Computed values

LaZn11 (I41/amd), (112) surface | DFT (r2SCAN) | work function φ 4.42 eV
WRh5 (No. 65), H_i | DFT (r2SCAN) | binding energy for single-H insertion -0.09 eV | effective volume of one added hydrogen atom 2.5 Å^3 | change in total magnetization of the cell upon insertion of one H atom 0.00 Bohr magnetons
BaSc2S4 (No. 62) | DFT (r2SCAN) | energy of the next band above the CBM at the same k-point, relative to the CBM 0.53 eV | minimum splitting between the top two valence bands near the VBM 0.02 eV | mh* along the lightest direction 0.43 m0 | maximum eigenvalue of the hole effective-mass tensor 1.98 m0 | depth of the highest opposite-spin valence state below the valence band maximum 0.00 eV | splitting between the top two valence bands at the VBM 0.10 eV
CN (No. 166) | DFT (r2SCAN) | mass density 1.88 g/cm^3 | energy above the convex hull of competing phases 310 meV per atom | cohesive energy 5.90 eV/atom
Zr2RuGa3 (No. 194) | DFT (r2SCAN) | cell volume per atom 16.7 Å³ per atom
CaLa2Se4 (No. 122) | the study of doping limits (r²SCAN, against HSE06's band edges) | n-type pinning energy below the CBM 0.03 eV | EF − EV at the p-type doping limit 1.28 eV | minimum of the electron and hole doping limits 0.03 eV
Ca4CuGa3 (Amm2) | r²SCAN+rVV10 | cell volume per atom 25.0 Å³ per atom
ZrMnFe (No. 63) | DFT (r2SCAN) | G-modulus 58 GPa | Young's modulus 139 GPa
Ag24VSb7S32(010) slab (No. 8) | DFT (r2SCAN) (remark: perhaps lowered by a distortion) | surface energy per unit area 0.39 J m-2
Ti2GeSi3 (C2221), interstitial O | DFT (r2SCAN) (remark: in a cell of 12 atoms) | binding energy for single-O insertion 1.35 eV | effective volume of one added oxygen atom 9.8 Å^3
MnCoB3(131) slab (No. 63) | DFT (r2SCAN) (remark: on (131), next to Co) | ΔE‡_diss(H2*, r²SCAN) 0.16 eV | r2SCAN transition-state energy for H2 dissociation -0.23 eV
Nb36PdGa17C18 (No. 187) | DFT (r2SCAN) | mass density 7.73 g/cm^3 | energy above the convex hull of competing phases 12 meV per atom | cohesive energy 6.44 eV/atom | electronic density of states at the Fermi level N(EF) 0.43 per eV per atom
C3H3O3N7 (P-1) | r²SCAN+rVV10 | mass density 1.84 g/cm^3 | energy above the convex hull of competing phases 579 meV per atom | cohesive energy 4.48 eV/atom
silicon telluride (Si2Te3) (No. 162), (0001) surface | the study of adsorption in HSE06+D4 (starting from r²SCAN+rVV10's structures) | HSE06-D4 adsorption energy of CO -0.14 eV
MnNi7 (Fm-3m) | DFT (r2SCAN) | net magnetic moment μ 1.07 μB/atom
titanium (Ti) (No. 223), (100) surface | DFT (r2SCAN) | surface energy per unit area 1.66 J m-2 [experimental value: Ti (phase not stated): mean surface energy = 1.7 J/m² (high temperature, printed temperature unit doubtful)]
Ba3SrTa2O9 (No. 176) | an estimate of Ce³⁺'s light (r²SCAN+U ΔSCF and a learned potential's force constants) | predicted Stokes shift ΔS of the Ce³⁺ activator 0.46 eV | est. emission FWHM per band (Ce³⁺ doublet, 300 K) 292 meV
manganese tetraphosphide (MnP4) (No. 15) | DFT (r2SCAN) | mass density 3.98 g/cm^3 | energy above the convex hull of competing phases 22 meV per atom | cohesive energy 3.68 eV/atom | electronic density of states at the Fermi level N(EF) 0.02 per eV per atom [experimental value: MnP4 (monoclinic, eight-layer stacking variant, C2/c): density = 4.09 g/cm³ (directly measured density)]
HfReSi(11-21) slab (No. 189) | DFT (r2SCAN) | surface energy per unit area 2.72 J m-2
BiCoS (No. 198) | hybrid DFT (HSE06) | calculated band-gap energy 0.95 eV
La3BiO6 (R-3), (0001) surface | DFT (r2SCAN) (remark: may be polar) | surface energy per unit area 0.80 J m-2
La2Ni2Zn (Immm) | DFT (PBEsol) | ΔHf -0.34 eV/atom
MoO(PO4) (No. 85) | r²SCAN+U | mass density 4.18 g/cm^3 | energy above the convex hull of competing phases -22 meV per atom [experimental value: density = 4.06 g/cm³ (single crystal, directly measured density)]
Hf5CN4 (No. 166) | DFT (r2SCAN) | ΔHf -1.75 eV/atom